Computed values

Experimentally, ScMn6Sn6 (P6/mmm) has an ordered moment of 2.15 μB (powder, for Mn, 2 K, neutron diffraction). According to GGA-PBE, hexagonal ScMn6Sn6 (space group P6/mmm) (ferromagnetic (10-11) sheets with alternating magnetization) has a DOS within ~0.4 eV of EF of 0.829 states/eV per atom and a maximum atom-resolved spin moment of 3.171 Bohr magnetons.

At the LAK level, orthorhombic Ti2CN (space group Cmmm) ([100], [010] shear strain component = +1.5%) shows a DOS within ~0.4 eV of EF of 0.290 states/eV per atom.

According to MS2, monoclinic ordered Ta0.5Nb0.5C (space group C2) has a DOS within ~0.4 eV of EF of 0.327 states/eV per atom.

According to r²SCAN, monoclinic ordered Hf0.125Ti0.875Si (space group Cm) (-1.6% [010] uniaxial strain) has a DOS within ~0.4 eV of EF of 0.364 states/eV per atom, a strain energy per atom of 2.943 meV atom⁻¹ and a uniaxial stress (tension positive) of -3.611 GPa.